Calculated properties

ZrAgIn (F-43m, no. 216) was studied in DFT-PBEsol, where its V/N equals 22.0 Å³/atom.
PdIn2 (I4/mcm, no. 140) ((100) plane strained biaxially by +1.6%) was studied in DFT-PBEsol, where its V/N equals 20.3 Å³/atom.
YbPdCu4 (F-43m) was studied in DFT-PBEsol, where its V/N equals 13.9 Å³/atom.
Within TM, Ga2Al3P3As2 (Imm2) is found to have a V/N of 21.1 Å³/atom.
Within DFT-PBEsol, Zn3In2O6 (R3m, no. 160) ((0001) plane strained biaxially by +1.5%) is found to have a V/N of 12.9 Å³/atom.
Within DFT-PBEsol, ZrRhPdCu (Pmmm) is found to have a V/N of 14.8 Å³/atom.
Sc3PtO (Pm-3m, no. 221) was studied in DFT (r2SCAN), where its V/N equals 16.0 Å³/atom.
Within DFT (r2SCAN), VNi5 (F-43m, no. 216) is found to have a V/N of 11.0 Å³/atom.
Within hybrid DFT (HSE06), FrCdI2Cl (P4/mmm, no. 123) is found to have a V/N of 38.8 Å³/atom.
antimony selenide (R-3c, no. 167) was studied in hybrid DFT (HSE06), where its V/N equals 32.7 Å³/atom. Measurements on Sb2Se3 (Pnma) find a volume of 26.92 Å³/atom (diffraction).
Within DFT (r2SCAN), L12 TiIr3 (Pm-3m) (-1% biaxial strain in the (111) plane) is found to have a V/N of 14.1 Å³/atom. Experimentally, unstrained TiIr3 (Pm-3m) has a volume of 14.21 Å³/atom (diffraction).
Within OFR2, Nb2Ga3Pd3 (C222, no. 21) is found to have a V/N of 15.3 Å³/atom.
t-hafnium oxide was studied in r2SCAN+rVV10, where its V/N equals 11.0 Å³/atom. When HfO2 (P21/c) is measured, the volume is 11.53 Å³/atom (diffraction).
Within GFN1-xTB (tight binding), body-centered cubic tungsten (+2.25% strain applied along the [110] axis) is found to have a V/N of 17.3 Å³/atom. As measured, unstrained W (Im-3m) has a volume of 15.85 Å³/atom (298 K, diffraction).
CaV2O4 (Fd-3m, no. 227) was studied in r2SCAN+rVV10, where its V/N equals 11.8 Å³/atom. Experimentally, CaV2O4 (Pnma) has a volume of 10.54 Å³/atom (diffraction).
Within DFT (r2SCAN), Zr2TiNi (P4/mmm, no. 123) is found to have a V/N of 18.1 Å³/atom.
Within WC, Li2ScYSe4 (P2/m) is found to have a V/N of 21.2 Å³/atom.
Ag3AlIn2Te6 (C2) was studied in DFT-PBEsol, where its V/N equals 31.9 Å³/atom.
SrCuSn (P63/mmc, no. 194) was studied in DFT (LDA), where its V/N equals 25.1 Å³/atom.
Within DFT (r2SCAN), CsScSe2 (R3m, no. 160) is found to have a V/N of 29.4 Å³/atom.
Within hybrid DFT (HSE06), CsLuSSe (R3m) is found to have a V/N of 29.8 Å³/atom.
Within DFT (r2SCAN), molybdenum phosphide (P63/mmc, no. 194) is found to have a V/N of 14.4 Å³/atom. As measured, MoP (P-6m2) has a volume of 14.35 Å³/atom (diffraction).
IrAg7 (Fm-3m, no. 225) ((001) plane strained biaxially by +3%) was studied in BEEF-vdW, where its V/N equals 18.1 Å³/atom.
Within DFT-PBEsol, Co2Al3 (I4/mmm, no. 139) is found to have a V/N of 12.1 Å³/atom.
Ga5AlP4As2 (P3m1, no. 156) was studied in HSE12+SOC, where its V/N equals 21.4 Å³/atom.
Within DFT-PBEsol, GaAl4PSb4 (R3m, no. 160) is found to have a V/N of 27.2 Å³/atom.
Ti2Pd2InGa (P-6m2, no. 187) was studied in PET-OMAD-S (machine-learned potential), where its V/N equals 15.9 Å³/atom.
Within hybrid DFT (HSE06), SnSi4C5 (Imm2) is found to have a V/N of 11.2 Å³/atom.
LaMnBiO6 (P312, no. 149) was studied in DFT (LDA) (remark: not the ground state), where its V/N equals 13.5 Å³/atom.
Within DFT (LDA), ScLiSTe (R-3m, no. 166) is found to have a V/N of 21.1 Å³/atom.
LuSeH (P-6m2) was studied in DFT (LDA), where its V/N equals 14.4 Å³/atom.
In5Al3N8 (Cm) was studied in MS0, where its V/N equals 13.5 Å³/atom.